Na3NO4 (R3c) | GGA-PBEsol | atomic volume: 11 A^3/atom
BaZnF4 (Cmc21) | r²SCAN | atomic volume: 15 A^3/atom; vs experiment: volume 14.81 Å³/atom (100 K, diffraction)
Ba(BrO3)2·H2O (C2/c) | r²SCAN | atomic volume: 14 A^3/atom
Al5Ge2O4(AsO4)5 (P1) | r²SCAN | atomic volume: 14 A^3/atom
cubic BaSnO3 (Pm-3m) | r²SCAN+rVV10 | atomic volume: 14 A^3/atom; vs experiment: volume 13.87 Å³/atom (diffraction)
YNbN2 (P63/mmc) | GGA-PBE | atomic volume: 12 A^3/atom
CsPdSi (P4/nmm) | r²SCAN+rVV10 | atomic volume: 28 A^3/atom
SmRh2 (Fd-3m) | r²SCAN | atomic volume: 18 A^3/atom; vs experiment: volume 17.86 Å³/atom (diffraction)
SnO2 (Pnma) | r²SCAN | atomic volume: 13 A^3/atom; vs experiment: SnO2 (P42/mnm): volume 11.97 Å³/atom (diffraction)
YCdSn (Pnma) | GGA-PBEsol | atomic volume: 24 A^3/atom
NiPtSb2 (P-3m1) | r²SCAN | atomic volume: 19 A^3/atom
Al2(SeO3)3 (P63/m) | r²SCAN | atomic volume: 13 A^3/atom
LiBiZrF8 (I-4) | PBE0 | atomic volume: 13 A^3/atom
Hf2PdPt5 (P-62m) | r²SCAN | atomic volume: 16 A^3/atom
Co2TaSn (Fm-3m) | r²SCAN | atomic volume: 15 A^3/atom
DyCo2RuB2 (Cmmm) | r²SCAN | atomic volume: 12 A^3/atom